Formula; Space group; Case; Functional; Remark; Result; expt.
Cs2MnF4; Fmmm, no. 69; -; GGA-PBEsol; -; "density 4.855 g/cm³; mean distance to the nearest neighbour 2.378 Å; lattice constant a 6.118 Å; lattice constant b 6.121 Å; lattice constant c 14.49 Å; mean distance from the Cs site to its 9 nearest neighbours 3.047 Å"; -
Au3NbSeTe3; R3m; -; GGA-PBEsol; -; elastic Debye temperature 162.0 K; -
Mg2Cd2S3Se; R-3m; -; SevenNet-0 (machine-learned potential); -; energy of formation -0.93 eV per atom; -
ScNbCoSi2; C2/m, no. 12; -; r²SCAN; -; calculated band gap 0.00 eV; -
tetragonal PbO; -; +2% strain along the [110] axis, no transverse cell relaxation; r²SCAN+rVV10; -; calculated smallest direct gap 2.628 eV; unstrained PbO (P4/nmm): smallest direct gap = 2.84 eV (300 K, optical absorption)
C10H12N2O8S2; P-1, no. 2; biaxial ε∥ = -1%, (001) plane; r²SCAN+D3(BJ); -; volume 10.0 Å³ per atom; unstrained C10H12N2O8S2 (P-1): volume = 10.53 Å³/atom (diffraction)
HfTiZrS3Se3; R3, no. 146; -; rev-vdW-DF2; doubtful: the gap is so narrow that the bands may be crossed or inverted; calculated band gap 0.12 eV; -
RbAgC2; P42/mmc; -; DFT-LDA; -; calculated band gap 2.02 eV; -